DFT results

Calculations on LiTaPt$_{2}$ (space group P4/mmm) with DFT (LDA) yield a formation energy from the elements of -0.64 eV/atom.
With DFT-PBEsol, we obtain for FeNi$_{4}$ (space group I4/m) a formation energy from the elements of -0.04 eV/atom.
With SOGGA, we obtain for Mn$_{6}$GaSn (space group P4/mmm) (remark: not the ground state; doubtful) a formation energy from the elements of 0.04 eV/atom.
Calculations on CdHg$_{3}$STe$_{3}$ (space group Amm2) with MACE-MPA-0 (machine-learned potential) yield a formation energy from the elements of -0.25 eV/atom.
Calculations on Au$_{2}$AgCo$_{2}$Zn$_{2}$ (space group C2/m) with DFT-r2SCAN yield a formation energy from the elements of 0.01 eV/atom.
With DFT-PBEsol, we obtain for Ga4C3 (space group R-3m) a formation energy from the elements of 0.50 eV/atom.
Calculations on TiCoNiZn (space group F-43m) with DFT-HSE06 yield a formation energy from the elements of -0.20 eV/atom.
With PET-MAD-S 1.6 (machine-learned potential), we obtain for Li$_{4}$CuBr$_{5}$ (space group R3m) a formation energy from the elements of -1.55 eV/atom.
Calculations on AmO$_{2}$ (americium dioxide) (space group I4$_{1}$/amd) with DFT-r2SCAN yield a formation energy from the elements of -3.03 eV/atom. Measurements on AmO2 (Fm-3m) find a formation enthalpy of -932.3 kJ/mol (298 K, solution calorimetry).
With PET-OMat-S (machine-learned potential), we obtain for PbHg$_{4}$Se$_{5}$ (space group I$\bar{4}$m2) a formation energy from the elements of -0.22 eV/atom.
With DFT (LDA), we obtain for Pd$_{3}$RuTe$_{6}$ (space group Cm) (remark: doubtful: it includes the strain energy of another functional's geometry) a formation energy from the elements of -0.16 eV/atom.
With DFT-HSE06, we obtain for UCo$_{6}$Ge$_{6}$ (space group P6/mmm) (remark: doubtful) a formation energy from the elements of -0.06 eV/atom.
Calculations on ReTa<sub>2</sub>S<sub>4</sub>Se<sub>2</sub> (space group P3m1, no. 156) with r2SCAN+D3(BJ) (remark: doubtful: it includes the strain energy of another functional's geometry) yield a formation energy from the elements of -0.91 eV/atom.
With optB88-vdW, we obtain for CrB$_{2}$ (chromium diboride) (space group R$\bar{3}$m) (remark: doubtful: it includes the strain energy of another functional's geometry) a formation energy from the elements of -0.40 eV/atom. In experiments on CrB2 (P6/mmm), the formation enthalpy is -30 kcal/mol (298 K).
With DFT-PBEsol, we obtain for CrCoGe (space group P63/mmc) a formation energy from the elements of -0.12 eV/atom.
Calculations on C$_{16}$H$_{22}$Se$_{8}$ (space group P$\bar{1}$) with rVV10 yield a formation energy from the elements of 0.05 eV/atom.